First-principles data

LaPbO₂Cl (space group I4mm) by DD-r2SCANH => calculated direct band gap 5.226 eV
MgZn₂O₃ (space group P3m1) by mBJ => calculated direct band gap 3.058 eV; vs measured: MgZn2O3 (alloy, P63mc): band gap = 3.99 eV (film, optical transmission)